Calculated properties

* Cs₂CdGe₃S₈ in P2₁2₁2₁, no. 19: RPBE (remark: it relaxed far from the starting structure) E_f -0.7 eV/atom
* Ba2ZnWO6 in Fm-3m: HSE06 calculated Eg (direct) 4.64 eV
* cubic copper nitride: HSE06+D3 calculated energy gap 0.8 eV [experimental value: optical gap 1.92 eV (anti-ReO3, UV-vis absorption)]
* BiTaO4 in Pnna: PBE0 (remark: of the electrons alone, at long wavelengths) real part of the refractive index 2.22, optical anisotropy Δn 0.0475
* Ag₂In₂GeSe₆ in Cc, no. 9: HSEsol E_f -0.5 eV/atom
* dwornikite (NiSO₄·H₂O): vdW-DF2 elastic stiffness c33 87.7 GPa, elastic stiffness c44 32.6 GPa, elastic stiffness c66 26.3 GPa
* cotunnite-type stannous chloride in Pnma, no. 62: r²SCAN length of lattice vector a 8.023 Å, unit cell dimension b 4.308 Å, unit-cell parameter c 9.612 Å [experimental value: a = 7.793, b = 4.43, c = 9.207 Å (diffraction, on the paper's own axes)]
* Gd4GaSbS9 in Aea2: vdW-DF3-opt2 cell volume per atom 22 Å3/atom [experimental value: volume 22.16 Å³/atom (293 K, diffraction)]
* monoclinic thorium dicarbide: r²SCAN E_f -0.4 eV/atom [experimental value: formation enthalpy -0.404 eV/atom (α, monoclinic)]
* orthorhombic yttrium orthoferrite: r²SCAN+D4 (remark: in its own antiferromagnetic order) magnetic moment 0.0 Bohr magnetons per atom
* Heusler Ru2TiSn in Fm-3m: LAK length of lattice vector a 6.332 Å
* face-centered tetragonal indium: r²SCAN sound velocity, longitudinal 2.61 km/s, shear wave velocity 0.889 km/s, Debye temperature TD 90.5 K [experimental value: longitudinal speed of sound 2.5 km/s, transverse speed of sound 710 m/s (A6 (tetragonal)), Debye temperature 109 K (tetragonal, approximate)]
* hexagonal niobium diboride: r²SCAN+D3 E_f -0.8 eV/atom [experimental value: formation enthalpy -60 kcal/mol (298 K)]
* Cr3C2 in Pnma: vdW-DF-cx Cr spin moment 0.00 Bohr magnetons, C spin moment 0.00 Bohr magnetons
* tetragonal gadolinium dicarbide: r²SCAN length of lattice vector a 3.724 Å, unit-cell parameter c 6.263 Å [experimental value: a = 3.718, c = 6.275 Å (α, tetragonal CaC2 type)]
* cobalt niobate in Pbcn, no. 60: PBE E_f -2.2 eV/atom
* nickel tantalate in P4₂/mnm, no. 136: B3LYP cell volume per atom 12 Å3/atom [experimental value: volume 11.33 Å³/atom (diffraction)]
* Ba2GaSe4 in P21/c: optB88-vdW cell volume per atom 31 Å3/atom
* cubic silicon hexaboride: r²SCAN0 (remark: from a calculation that gave no moduli) elastic stiffness c11 443 GPa, elastic stiffness c12 21.3 GPa, elastic stiffness c13 21.3 GPa, elastic stiffness c33 443 GPa, elastic stiffness c44 -13.7 GPa, elastic stiffness c66 -13.7 GPa
* terbium iron garnet in Ia3̄d, no. 230: optB88-vdW shear modulus (isotropic average) 69.0 GPa, E (polycrystalline average) 181 GPa, Poisson coefficient ν in the isotropic approximation 0.308, elastic stiffness c11 251 GPa, elastic stiffness c12 110 GPa, elastic stiffness c13 110 GPa
* Li2EuGeS4 in I-42m: r²SCAN length of lattice vector a 6.534 Å [experimental value: a = 6.545, c = 7.696 Å (tetragonal, 173 K)]
* CsYHgSe₃ in Cmcm, no. 63: SCAN E_f -1.4 eV/atom
* diopside (calcium magnesium metasilicate) in C2/c, no. 15: r²SCAN0 bulk elastic modulus 121 GPa [experimental value: bulk modulus 113 GPa (clinopyroxene, elasticity measurement)]
* rock-salt sodium bromide in Fm3̄m, no. 225: PBE0 calculated energy gap 6.0 eV [experimental value: band gap 7.1 eV]